Zr2CuAs (P21/m) was studied in DFT (r2SCAN), where its bulk modulus K equals 142 GPa.

BaGe (barium monogermanide) (P212121) was studied in DFT (r2SCAN), where its bulk modulus K equals 33 GPa.

CuHgAlTe3 (C222) was studied in r2SCAN+rVV10, where its bulk modulus K equals 53 GPa.

Within DFT (r2SCAN), ZrGeSb (P4/nmm) is found to have a bulk modulus K of 105 GPa.

K2BaGa4Si8Te24 (P222) was studied in r2SCAN+rVV10, where its bulk modulus K equals 14 GPa.

Within r2SCAN+rVV10, Cs3Pd3In4Ga (P-6m2) is found to have a bulk modulus K of 11 GPa.

Within DFT-PBEsol, KLiAu (P4/nmm) is found to have a bulk modulus K of 16 GPa.

Within DFT (r2SCAN), Zr3Pb2B4 (P-6m2) is found to have a bulk modulus K of 102 GPa.

CaBi2O6 (I4/m) was studied in DFT (r2SCAN), where its bulk modulus K equals 71 GPa.

Within DFT (r2SCAN), AlF3 (aluminium fluoride) (P-1) is found to have a bulk modulus K of 48 GPa. Experimentally, AlF3 (R-3c) has a bulk modulus of 53.06 GPa (powder, 295 K, diamond-anvil X-ray diffraction).

Within DFT (r2SCAN), BaPtSi3 (I4mm) is found to have a bulk modulus K of 96 GPa.

Within DFT (r2SCAN), Co15Ni2Sn (P4/nmm) is found to have a bulk modulus K of 201 GPa.

Within DFT (r2SCAN), KAl7Si2F30 (R-3) is found to have a bulk modulus K of 36 GPa.

WMoO6 (P21/m) was studied in r2SCAN+U+rVV10, where its bulk modulus K equals 71 GPa.

C15 HfW2 (Fd-3m) was studied in DFT-PBEsol, where its bulk modulus K equals 234 GPa.

PtRh2S4 (C2/m) was studied in r2SCAN+rVV10, where its bulk modulus K equals 155 GPa.

Ca2WO5 (P21/c) was studied in DFT (r2SCAN), where its bulk modulus K equals 123 GPa.

Within DFT (r2SCAN), Bi2HfO4S (P4/mmm) is found to have a bulk modulus K of 130 GPa.

Within DFT (r2SCAN), Ti9O2N8 (C2/m) is found to have a bulk modulus K of 242 GPa.

TlInBr3 (P21/c) was studied in r2SCAN+rVV10, where its bulk modulus K equals 12 GPa.

Within r2SCAN+rVV10, HoInS2 (R-3m) is found to have a bulk modulus K of 50 GPa.

Within r2SCAN+rVV10, MgIn4Te4 (P-3m1) is found to have a bulk modulus K of 43 GPa.

Within DFT (r2SCAN), Pr3Ni3Sb4 (I-43d) is found to have a bulk modulus K of 80 GPa.

Within r2SCAN+rVV10, CsC8 (cesium graphite) (P6/mmm) is found to have a bulk modulus K of 106 GPa.